Calculated properties

| Formula | Space group | System | Theory | Remark | Result | measured |
|---|---|---|---|---|---|---|
| Sr3CaO4 | No. 221 | - | r2SCAN | - | calculated widest band gap in the vicinity of the Fermi level 3.824 eV; calculated HOMO-LUMO energy gap ΔEHL 3.824 eV | - |
| Sr2Ta2O7 | Cmcm | H substituting for O (site 4 of 5), 1 in 28 | HSE06 | - | calculated widest band gap in the vicinity of the Fermi level 4.143 eV; calculated HOMO-LUMO energy gap ΔEHL 0.000 eV | undoped Sr2Ta2O7 (Cmcm): band gap = 4.5 eV |
| chalcopyrite MgSiAs2 | - | Ge_Si defect, 1 out of 16 | N12-SX | - | calculated widest band gap in the vicinity of the Fermi level 1.933 eV; calculated HOMO-LUMO energy gap ΔEHL 1.933 eV | undoped MgSiAs2 (I-42d): band gap = 1.83 eV |
| GaAs | - | W_Ga defect, 1 out of 16 | HSE06 | - | calculated widest band gap in the vicinity of the Fermi level 0.703 eV; calculated HOMO-LUMO energy gap ΔEHL 0.000 eV; total spin moment ms of the cell 1 μ_B; largest on-site spin moment 0.785 μ_B | undoped GaAs (zincblende, F-43m): band gap = 1.42 eV (300 K, spectroscopic ellipsometry) |
| BaSrGeO4 | No. 11 | - | TM | - | calculated widest band gap in the vicinity of the Fermi level 3.814 eV; calculated HOMO-LUMO energy gap ΔEHL 3.814 eV | - |
| delafossite CuGaO2 | - | - | r2SCAN+D3(BJ)-ATM | - | calculated widest band gap in the vicinity of the Fermi level 1.328 eV; calculated HOMO-LUMO energy gap ΔEHL 1.328 eV | band gap = 2.55 eV (powder, optical absorption) |
| RbAuHgS2 | No. 2 | Se_S defect, 1 out of 12 | HISS | - | calculated widest band gap in the vicinity of the Fermi level 2.804 eV; calculated HOMO-LUMO energy gap ΔEHL 2.804 eV | - |
| Nb2O5 | P-1 | Co substituting for Nb, 1 in 8 | HISS | doubtful | calculated widest band gap in the vicinity of the Fermi level 1.938 eV | Nb2O5 (phase not stated): band gap = 3.4 eV (n-type) |
| Ca7Mg2N6 | No. 12 | - | MS-PBEl | - | calculated widest band gap in the vicinity of the Fermi level 1.462 eV; calculated HOMO-LUMO energy gap ΔEHL 1.462 eV | - |
| LaTiP2O8 | No. 5 | - | HISS | doubtful | calculated widest band gap in the vicinity of the Fermi level 4.716 eV | - |
| Sb2SnSe5 | No. 1 | neutral Se_Sb defect (site 1 of 2), 32 atoms/cell | HSE06+D3(BJ) | - | calculated widest band gap in the vicinity of the Fermi level 1.415 eV; calculated HOMO-LUMO energy gap ΔEHL 0.000 eV | - |
| RbBaBr3 | No. 59 | Ca_Rb defect, 1 out of 6 | LDA | - | calculated widest band gap in the vicinity of the Fermi level 3.609 eV; calculated HOMO-LUMO energy gap ΔEHL 0.000 eV | - |
| Cs2WO2F4 | C2/m | - | HSE06 | - | calculated widest band gap in the vicinity of the Fermi level 4.168 eV; calculated HOMO-LUMO energy gap ΔEHL 4.168 eV | - |
| CaMn2NAs | No. 63 | - | HSE06 | - | calculated widest band gap in the vicinity of the Fermi level 1.466 eV; calculated HOMO-LUMO energy gap ΔEHL 1.466 eV; largest on-site spin moment 3.613 μ_B | - |
| tetragonal SrTiO3 | - | Pb_Ti defect, 1 out of 8 | r2SCAN+rVV10 | - | calculated widest band gap in the vicinity of the Fermi level 2.406 eV; calculated HOMO-LUMO energy gap ΔEHL 2.406 eV | undoped SrTiO3 (perovskite, I4/mcm): band gap = 3.26 eV (single crystal, 3 K, optical absorption) |
| Rb2Cu2TiTe4 | No. 21 | Se_Te defect, 1 out of 16 | HISS | - | calculated widest band gap in the vicinity of the Fermi level 1.773 eV; calculated HOMO-LUMO energy gap ΔEHL 1.773 eV | - |